Calculated properties

Lu2O2S (P6_3/mmc)
functional: mBJ
theoretical smallest direct gap: 4.782 eV
measured: Lu2O2S (P-3m1): band gap = 4.48 eV (powder, diffuse reflectance)

AgIrS2 (P-3m1)
functional: rev-vdW-DF2
mean electron mass: 0.25 electron masses

B2 CoFe, -3% biaxial strain parallel to (111), zero out-of-plane strain
functional: PBEsol
lowest optical phonon at the zone centre (negative if imaginary): 259.7 cm⁻¹

Hf2SSe5Sn (Cm), under uniaxial strain of +3% in the [010] direction
functional: rVV10
lowest optical phonon at the zone centre (negative if imaginary): 37.86 cm⁻¹

O5Ta2 (Cmmm), applied [100]–[010] shear of +2.4%
functional: PET-MAD-S 1.6+D3(BJ) (machine-learned potential)
energy relative to the unstrained cell: 0.304 meV/atom
shear stress: 0.289 GPa

w-AlN, applied [0001]–[1-100] shear of +0.75%
functional: PBEsol
theoretical smallest direct gap: 4.109 eV
measured: unstrained AlN (wurtzite, P63mc): band gap = 6.0 eV (300 K)

CsCo2P2 (I4/mmm), +0.8% uniaxial strain along [001]
functional: HSE06
lowest optical phonon at the zone centre (negative if imaginary): 70.52 cm⁻¹

marcasite FeS2, P = 4 GPa
functional: PET-OMAD-S (machine-learned potential)
shear modulus (Hill average): 130.4 GPa
Young's modulus (Hill average): 313.8 GPa
Poisson's ratio (Hill average): 0.203
longitudinal speed of sound in a polycrystal: 8.181 km/s
transverse speed of sound in a polycrystal: 4.993 km/s
elastic Debye temperature: 703.7 K
measured: FeS2 (Pa-3) at ambient pressure: Debye temperature = 637 K (calorimetric, near 0 K, from T^3 law); FeS2 (pyrite, Pa-3) at ambient pressure: shear modulus = 132.5 GPa, Young's modulus = 299.9 GPa, Poisson's ratio = 0.16, longitudinal speed of sound = 8000 m/s (average P-wave velocity of mineral), transverse speed of sound = 5.45 km/s